First-principles data

Crystal  Symmetry  Case  Functional  Remark  Result  measured
rock-salt SnSe  -  substitutional Mo impurity at the Sn site (Mo_Sn), 1/16 substitution  HSE06  doubtful: the moment doesn't fit the electron count, so bands are partly filled on this k-mesh  calculated gap between the highest occupied and lowest unoccupied levels 0.000 eV; net spin magnetization integrated over the cell 3 μ_B; largest single-site spin moment (m_max) 2.672 μ_B  -
Mg1 Zn2(001) surface  C2/c, #15  7.2 Å thick film  r²SCAN  -  calculated band gap 0.00 eV  bulk Mg1 Zn2 (phase not stated): band gap = 0 eV (metallic, no gap)
Bi3SbSTe5  Cm  neutral Te vacancy (site 3 of 5), 30-atom cell, from the pure elements  PBEsol+D3(BJ)  doubtful: it includes the strain energy of another functional's geometry  formation energy E_f 2.08 eV  -
ordered In0.2Ga0.2Al0.6N  Imm2, #44  neutral Al vacancy defect (Vac_Al) (site 2 of 3), supercell of 50 atoms  v2-sregTM  -  net spin magnetization integrated over the cell 2.995 μ_B; largest single-site spin moment (m_max) 0.447 μ_B  -
Se10 Ta4 W1  -  substitutional Nb impurity at the Ta site (Nb_Ta) (site 4 of 4) in a sheet, 1/8 substitution  PBEsol  -  work function φ 5.35 eV  -
Hf3 Pd4  R-3, #148  neutral Hf on the Pd site (Hf_Pd) (14-fold site), supercell of 28 atoms  r²SCAN  -  N(E) within ~0.4 eV of EF 0.741 states/eV per atom  -
O6 Pb1 Sn1 Ti2  I4mm, #107  -  r²SCAN  -  density 6.470 g cm⁻³; average distance from each atom to its closest neighbor 1.970 Å; cell length a 5.416 Å; c lattice constant 9.059 Å; avg. distance from Pb to its 8 NNs 2.651 Å; avg. distance from Sn to its 8 NNs 2.592 Å  -
ordered Cs0.25K0.75AcCl4  R-3m, #166  -  PET-MAD-S 1.6 (machine-learned potential)  -  K0 27 GPa  -
Cd3Hg2Zn3S8  P3m1  neutral S vacancy (site 3 of 8), 48-atom cell, from the pure elements  r²SCAN  -  formation energy E_f 1.58 eV  -
KAlC2O6  R-3  neutral Al vacancy, 40-atom cell  r²SCAN  -  mean outward displacement of first-shell atoms from the defect site 0.236 Å; maximum atomic displacement in the host lattice 0.285 Å  -
Al3 Ga3 N5 P1  Cm, #8  substitutional O impurity at the N site (O_N) (site 1 of 5), 1/15 substitution  HSE06  doubtful: it includes the strain energy of another functional's geometry  substitutional energy -0.59 eV  -
Al6 Co1 Cu2 Ir1  P3m1, #156  neutral Co vacancy defect (Vac_Co), supercell of 40 atoms  MS0  -  N(E) within ~0.4 eV of EF 0.264 states/eV per atom  -
rhombohedral MoB2  -  substitutional Al impurity at the Mo site (Al_Mo), 1/8 substitution  rev-vdW-DF2  doubtful: it includes the strain energy of another functional's geometry  substitutional energy 1.60 eV  -
Fe4 Ni1 Pd4  I4/mmm, #139  -  r²SCAN  -  N(E) within ~0.2 eV of EF 0.795 states/eV per atom; spin polarization near the Fermi level -68.46 %; largest single-site spin moment (m_max) 3.224 μ_B  -
Ba1 Cu2 Si1(100) surface  Pmmn, #59  8.3 Å thick film  GAM  -  work function φ 2.75 eV  -
O2 Sr1 Tl2  R-3m, #166  atomically thin sheet, 2-layer  HSE06+D3  -  VBM depth below vacuum 5.45 eV  -
Br2 Cl4 Rb2 Zr1(101) surface  I4/m, #87  11.9 Å thick film  HSE06  -  average distance from each atom to its closest neighbor 2.726 Å; film thickness (nucleus to nucleus) 9.574 Å; minimum interatomic distance 2.449 Å  -
As4 Ca3 Pd2  C2/m, #12  neutral Ca on the Pd site (Ca_Pd), 36-atom supercell, referenced to the pure elements  rev-vdW-DF2  doubtful: it includes the strain energy of another functional's geometry  formation energy E_f 0.32 eV  -
Ba2Ag4Bi3Sb  P-4m2  neutral Ba vacancy, 30-atom cell, from the pure elements  PET-OMat-S (machine-learned potential)  -  formation energy E_f 3.08 eV  -
Ga2 Se2 Te1  I4_1md, #109  -  r²SCAN  -  cell length a 7.339 Å; c lattice constant 10.82 Å; density 4.845 g cm⁻³; average distance from each atom to its closest neighbor 2.454 Å; avg. distance from Se to its 3 NNs 2.459 Å  a = 7.261, c = 10.72 Å (diffraction)
NiCu2Si  I-4m2  (100) surface, 9.0 Å film  r²SCAN  -  average distance from each atom to its closest neighbor 2.387 Å; film thickness (nucleus to nucleus) 7.225 Å; minimum interatomic distance 2.277 Å  -
Pt1 Y3 Zn2  P-3m1, #164  -  PET-OMAD-S (machine-learned potential)  -  V/N 21.2 Å³ per atom  -
HfZr3WC5  R3m  neutral C vacancy (site 4 of 5), 30-atom cell  r²SCAN  -  N(E) within ~0.4 eV of EF 0.192 states/eV per atom  -
BaMgSi  Pnma  neutral Mg-on-Ba antisite, 24-atom cell  HSE06  -  calculated gap between the highest occupied and lowest unoccupied levels 0.146 eV  -
baryte (BaSO4)  -  (100)-oriented surface, 13.3 Å thick film  r2SCAN+D3(BJ)-ATM  -  E_surf 0.76 J/m²  -
Ag1 Cu1 Sn1  F-43m, #216  -  r²SCAN  -  cell length a 6.124 Å; density 8.390 g cm⁻³; average distance from each atom to its closest neighbor 2.652 Å; minimum interatomic distance 2.652 Å  -
Mo4 S8 Se2 Ti1  Cm, #8  atomically thin sheet, 2-layer  rVV10  -  N(E) within ~0.2 eV of EF 0.330 states/eV per atom  -
C3 O2 Zr6  C2/m, #12  -  MACE-MPA-0 (machine-learned potential)  -  formation energy -1.53 eV atom⁻¹  -
Mo5 Ta4  I4/mmm, #139  -  r²SCAN  -  V/N 16.6 Å³ per atom  -
In3 Sc1 Ti3(0001) surface  P6_3/m, #176  4.7 Å thick film  r²SCAN  -  average distance from each atom to its closest neighbor 2.854 Å; film thickness (nucleus to nucleus) 2.611 Å; minimum interatomic distance 2.686 Å  -
Pb1 Se2 Sr1  P4/mmm, #123  substitutional Bi impurity at the Pb site (Bi_Pb), 1/8 substitution  TASK  -  calculated gap between the highest occupied and lowest unoccupied levels 0.000 eV  -
Ta  P63/mmc  -  MS0  -  N(E) within ~0.4 eV of EF 0.719 states/eV per atom  -